First-principles data

Formula	Space group	Case	Functional	Remark	Result	experimental value
PtSSi	Pca2₁, orthorhombic	-	DFT-PBEsol	-	electron effective mass 0.28 electron masses	-
Se₂SnTe₂Ti	P2/m, monoclinic	-	optB88-vdW	doubtful: it includes the strain energy of another functional's geometry	formation energy -0.5 eV per atom	-
MgCd4S3Se2	R3m	-	MACE-MPA-0 (machine-learned potential)	-	formation energy -0.8 eV per atom	-
AuBr₆Ta	R-3, rhombohedral	-	GLLB-SC	-	calculated smallest direct gap 1.752 eV	-
C₁₆H₈F₆O₆S₂	P-1, triclinic	under an applied pressure of 1.5 GPa	HSE06+D3	-	calculated band gap 2.6 eV	-
Al₃CuRh	I4mm, tetragonal	-	LAK	doubtful: it includes the strain energy of another functional's geometry	formation energy -0.5 eV per atom	-
MnRbSb	P4/nmm, tetragonal	-	DFT-PBEsol	-	magnetic moment 0.0 μB per atom	-
AsBaCs	P-62m, hexagonal	-	MS-B86bl	-	hole mass (harmonic mean over directions) 0.347 m_e	-
tetragonal NbO₄Y	-	under an applied pressure of 6 GPa	B3PW91	-	calculated smallest direct gap 5.936 eV	NbO4Y (C2/c) at ambient pressure: band gap = 4.4 eV (transmittance)
C₁₀H₄N₂S₂	P-1, triclinic	-	HSE06+D3(BJ)	-	lowest optical phonon at the zone centre (negative if imaginary) 58.51 cm⁻¹	-
C2H6Cl5TaTe	Cmc21	-	RS-DDH	-	calculated smallest direct gap 3.779 eV	-
Ag₂BaSiSn	I4mm, tetragonal	-	r2SCAN-L	-	formation energy -0.3 eV per atom	-